C2H4N8O2Zn (C2/c): calculated and measured properties

Volume
- calculated, r2SCAN+rVV10: 9.71 Å³/atom
- expt.: 10.14 Å³/atom (153 K, diffraction)